How well do first-principles methods describe ZrSe2Cl12 (Fdd2)?

Volume. Calculations give 26.39 Å³/atom with r2SCAN+rVV10. In the lab it is 27.26 Å³/atom (diffraction).